How well do first-principles methods describe TiAs (P63/mmc)?

Lattice constant c: calculated: DFT-r2SCAN 12.04 Å; DFT-PBEsol 11.97 Å; DFT-PBE 12.1 Å | expt.: 12.05 Å (B_i); 12.064 Å (α, TiAs type, 298 K); 12.06 Å (powder)
Lattice constant a: calculated: DFT-r2SCAN 3.641 Å; DFT-PBEsol 3.598 Å; DFT-PBE 3.651 Å | expt.: 3.64 Å (B_i); 3.643 Å (hexagonal TiP-type, 300 K, powder XRD); 3.642 Å (powder XRD)